Simulation summary

At the DFT (r2SCAN) level, SnWSe5 [I4mm] shows a calculated bandgap energy of 0.00 eV. When unstrained Te (P3121) is measured, the volume is 33.94 Å³/atom (diffraction). According to PBE+D3, t-Te (ε_biax = -0.8% in the (0001) plane) has a volume of 33.4 Å³ per atom. As measured, unstrained RbH (Fm-3m) has an optical gap of 4.91 eV (at an unstated temperature, by optical transmission). According to GW (G0W0 from PBE), RbH [Fm-3m] (on the lattice of CsH) has a calculated bandgap energy of 5.27 eV. At the rev-vdW-DF2 level, Ti4WN5 [Immm] (remark: doubtful: it includes the strain energy of another functional's geometry) shows an enthalpy of formation of -1.58 eV atom⁻¹. In experiments on SiC (P63mc), a = 3.08 Å (4H, may contain about 1 at% Al, X-ray diffraction) and the density is 3.22 g/cm³ (4H, 298 K, from lattice parameters). At the DFT (PBE) level, 4H-SiC (P63mc starting geometry) shows a lattice parameter along the a axis of 3.093 angstrom, a c-axis length of 10.12 angstrom, a crystallographic density Dx of 3.175 g/cc, an average distance from each atom to its closest neighbor of 1.894 angstrom and a shortest Si–X distance (X any atom) of 1.892 angstrom. At the optB88-vdW level, LiScFe2O4 [P4/mmm] shows a magnetic moment per atom of 0.70 Bohr magnetons per atom. According to PBE0@PBE, ZrSiO4 [I41/amd] ([001] axis strained uniaxially by +0.75%) has a calculated lowest direct bandgap of 7.984 eV. According to PBE+rVV10L, a sheet of SnGeS2TeSe (+3% uniaxial strain in its plane, at right angles to a shortest lattice vector, other dimensions held) has an E_vac − EF of 5.33 eV.